crystal	symmetry	system	functional	remark	result	experimental value
PuNTe	P4/nmm, no. 129	biaxial ε∥ = +1%, (001) plane	HSE12	-	computed VBM–CBM gap 0.00 eV	-
AlMo₂N	P6₃/mmc, no. 194	constrained to the Mo₂CrN lattice	DFT-HSE06	-	computed VBM–CBM gap 0.00 eV	-
PtMnS₂	R-3m, no. 166	alternating spin-up and spin-down (11-20) planes	DFT-PBEsol	-	net magnetic moment μ 0.00 Bohr magnetons per atom	-
C₁₆H₄Cl₄N₄	P-1, no. 2	-	HSE06+D3	-	V/N 13.2 Å³/atom	volume 12.89 Å³/atom (296 K, diffraction)
Mo3Co2NiSi3	P3m1	+2% uniaxial strain along [1-100]	HISS	-	computed VBM–CBM gap 0.00 eV	-
ordered Hg₀.₇₅Zn₀.₂₅Te	Pmm2, no. 25	-	DFT-r2SCAN	-	volumetric mass density 7.254 g cm⁻³; ⟨dNN⟩ 2.751 angstrom	-
Mg2Ge	Pnma	+0.8% biaxial strain in the (001) plane	DFT-r2SCAN	-	V/N 20.1 Å³/atom	-
C4H12Br6O4Ta2	P-1	at 1.5 GPa	r2SCAN+D3(BJ)	doubtful: the k-points may have missed a band edge, or a crossing of bands	effective mass of electrons 4.65 m0	-
cobalt metagermanate (CoGeO₃)	R32, no. 155	alternating spin-up and spin-down (10-10) planes	BEEF-vdW	-	net magnetic moment μ 0.00 Bohr magnetons per atom	-
GaAlMn₂N	P4/mmm, no. 123	-	DFT-PBEsol	-	electron spin polarization in an energy window around EF -13.85 %; shear modulus (VRH average) 52.35 GPa; Young's modulus (Voigt–Reuss–Hill average) 137.2 GPa; C11 199.1 GPa; C12 55.69 GPa; C13 80.82 GPa	-
zinc-blende beryllium monoxide	-	-	HSE06@PBE	-	computed smallest direct gap 9.458 eV	BeO (wurtzite, P63mc): band gap 10.6 eV
TaGdS₄	C2/c, no. 15	-	DFT-PBEsol	-	highest spin magnetic moment among all atomic sites 6.772 μ_B	-
Pt₃SrB	P4mm, no. 99	constrained to the CaPt₃B lattice	PET-OMat-S (machine-learned potential)	-	shear modulus (VRH average) 54.10 GPa; Young's modulus (Voigt–Reuss–Hill average) 147.8 GPa; C11 245.0 GPa; C12 162.3 GPa; C13 149.4 GPa; C33 247.6 GPa	-
hexagonal close-packed lutecium	-	+1.5% [11-20] uniaxial strain	DFT-r2SCAN	without LO-TO splitting	highest Γ-point phonon frequency 128 cm^-1	-
PtRh₂Mg₆	P-3m1, no. 164	biaxial ε∥ = -2%, (0001) plane	DFT-r2SCAN	-	density of states within about 0.2 eV of the Fermi energy 0.254 states/eV per atom; total energy per atom referenced to zero strain 8.709 meV per atom; average in-plane stress (σxx + σyy)/2 (tensile > 0) -4.360 GPa	-
TiMoSiC₃	P3m1, no. 156	-	MS-PBEl	-	enthalpy of formation 0.17 eV per atom	-
ZnPb₄S₅	I4, no. 79	constrained to the Pb₄CdS₅ lattice	DFT-HSE06	-	⟨dNN⟩ 2.631 angstrom; ⟨dNN⟩ (Zn site, 5-fold coordination) 2.558 angstrom	-
GeSb	Pmna	-	r2SCAN+SOC	-	density of states within about 0.4 eV of the Fermi energy 0.426 states/eV per atom	-
Hg₃SeTe₂	I-4m2, no. 119	strained +2.4% in shear between [100] and [001]	DFT (LDA)	-	total energy per atom referenced to zero strain 1.163 meV per atom; shear stress σs 0.493 GPa	-
Mo₂GeSe₆	C2/m, no. 12	-	PBEsol+DMFT	-	largest lasting magnetic moment of any d shell in the paramagnetic regime 0.069 μ_B; largest instantaneous d-shell moment m_inst 1.737 μ_B; quasiparticle mass renormalization 1.038	-
C10H4Bi2S2	P21/c	-1% biaxial strain in the (001) plane	HSE06+D3(BJ)	-	total energy per atom referenced to zero strain 0.710 meV per atom; average in-plane stress (σxx + σyy)/2 (tensile > 0) -0.859 GPa	-
TaAg5Zn4	P4/mmm	-	DFT-r2SCAN	-	V/N 15.9 Å³/atom	-
Cu₂Sr₂O₅	Pbam, no. 55	-1.2% [100] uniaxial strain	DFT-PBEsol	-	density of states within about 0.4 eV of the Fermi energy 0.565 states/eV per atom; total energy per atom referenced to zero strain 0.747 meV per atom; uniaxial normal stress (compression negative) -1.643 GPa	-
cadmium silicon diphosphide (CdSiP₂)	P-4m2, no. 115	-	DFT-r2SCAN	-	strong-absorption edge at α = 10 × 10⁴ cm⁻¹ 2.550 eV; R at 589 nm 30.29 %; real refractive index (589 nm) 3.438; optical extinction coefficient at a wavelength of 589 nm 0.177; real refractive index (193 nm) 1.636; optical extinction coefficient at a wavelength of 193 nm 2.800	CdSiP2 (I-42d): refractive index 3.379 (at 632.8 nm, along c, 300 K)